Calculated properties

Crystal	Symmetry	System	Method	Remark	Result	experiment
carbon	-	freestanding sheet, in-plane uniaxial ε = +1%, ⊥ shortest lattice translation	revPBE	-	lowest optical phonon at the zone centre (negative if imaginary) 861.5 cm⁻¹	-
V2S3Se	P-6m2	P-6m2 order with 15% unlike pairs	DFT (LDA)	-	density of states within about 0.4 eV of the Fermi level 0.665 states/eV per atom; spin polarisation near the Fermi level -9.19 %; largest spin moment on one atom 0.604 μB	-
VO2	Fm-3m	at 6 GPa	WC	-	volume 8.5 Å³/atom	VO2 (P21/c) at ambient pressure: volume = 9.84 Å³/atom (diffraction)
Ru2WHf	Pmmm	-	DFT-PBE	-	volume 16.1 Å³/atom	-
alpha-quartz SiO2	P3221	+1% uniaxial strain along [1-100]	CHGNet 0.3.0+D3(BJ) (machine-learned potential)	-	lowest optical phonon at the zone centre (negative if imaginary) 124.8 cm⁻¹	-
Ni3SO6	R3	FM state	DFT-r2SCAN	-	largest spin moment on one atom 1.652 μB	-
hcp Ni	P63/mmc	-	SevenNet-0 (machine-learned potential)	-	shear modulus (Hill average) 85.51 GPa; Young's modulus (Hill average) 226.6 GPa; energy relative to the fcc structure 2.84 meV/atom; Poisson's ratio (Hill average) 0.325; longitudinal speed of sound in a polycrystal 6.044 km/s; transverse speed of sound in a polycrystal 3.078 km/s	Ni (Fm-3m): shear modulus = 80 GPa, Young's modulus = 200 GPa (annealed), longitudinal speed of sound = 5.6 km/s (approximate), transverse speed of sound = 2.96 km/s (293 K, isotropic solid); Ni (fcc, Fm-3m): Poisson's ratio = 0.312
WMoO4	Cm	at 3 GPa	DFT (LDA)	-	volume 10.4 Å³/atom	-
ordered Ga0.5In0.5Bi	P3m1	-	DFT-r2SCAN	doubtful	density of states within about 0.2 eV of the Fermi level 0.064 states/eV per atom	-
GaTa2Sc2As	F222	-	PET-MAD-S 1.6 (machine-learned potential)	-	volume 17.9 Å³/atom	-
ZnBa2S3	Pnma	biaxial ε_∥ = -1%, (001) plane	DFT-PBE	-	theoretical smallest direct gap 2.040 eV	unstrained ZnBa2S3 (Pnma): band gap = 3.18 eV (powder, optical absorption spectrum)
RuMoCN	P3m1	-	MS2	-	theoretical band gap 0.00 eV	-
Hf2CN	P4/mmm	-	DFT-PBE	-	density of states within about 0.2 eV of the Fermi level 0.222 states/eV per atom; mean Fermi velocity 8.925 10⁵ m/s	-
dichromium triselenide	R-3	-	DFT (LDA)	-	formation energy -0.42 eV/atom	Cr2Se3 (γ): formation enthalpy = -246.7 kJ/mol (298.15 K, from Gibbs energy at 453 K and calorimetric entropies, electrochemical cell)
InGaP2	Pmmn	-	GFN1-xTB (tight binding)	-	volume 19.0 Å³/atom	-
BiSbS3	R3m	-	PBE+D4	-	volume 24.5 Å³/atom	-